Computed values

Formula; Symmetry; System; experiment; Method; Result
Li2PtGa intermetallic; F-43m, cubic; -; -; PBE; K0 83 GPa
InSbSeTe2; R3m, rhombohedral; -; -; PET-OMat-S+D3(BJ) (machine-learned potential); formation energy -0.3 eV/atom
CuGaO2; I4mm; at 16 GPa; CuGaO2 (Pna21) at ambient pressure: band gap 1.47 eV (powder, diffuse reflectance absorption edge); optB88-vdW; theoretical band gap 0.0 eV
inverse spinel magnesium indate; Imma, orthorhombic; -; -; PBEsol; "calculated density 6.005 g cm⁻³; mean nearest-neighbor separation 2.092 angstrom; length of lattice vector a 6.242 angstrom; b 6.362 angstrom; c 8.855 angstrom; average distance from the In site to its first coordination shell 2.131 angstrom"